How well do first-principles methods describe C7H7BO3 (Cc)?

Volume: calculated: r2SCAN+rVV10 9.03 Å³/atom | lab: 9.60 Å³/atom (120 K, diffraction)